DFT results

LDA gives wurtzite cadmium(II) selenide (biaxially strained by -2% in the (10-10) plane) a volume per atom of 27 Å³ per atom. Experiment gives unstrained CdSe (P63mc) a volume of 28.05 Å³/atom (diffraction).

LDA predicts that HgCd2S2Se (I-4m2) has a volume per atom of 25 Å³ per atom.